DFT results

According to GGA-PBE, antifluorite Mg2Ge (space group Fm-3m) has a G_Hill of 42.90 GPa, a VRH Young's modulus of 100.2 GPa, an elastic tensor component C11 of 108.6 GPa, an elastic tensor component C12 of 21.13 GPa and an elastic tensor component C44 of 42.37 GPa. Experiment gives it a shear modulus of 46.9 GPa (single crystal, isotropic average of measured single-crystal elastic constants), a C11 of 117.9 GPa (sound velocities), a C12 of 23 GPa and a C44 of 46.5 GPa (sound velocities).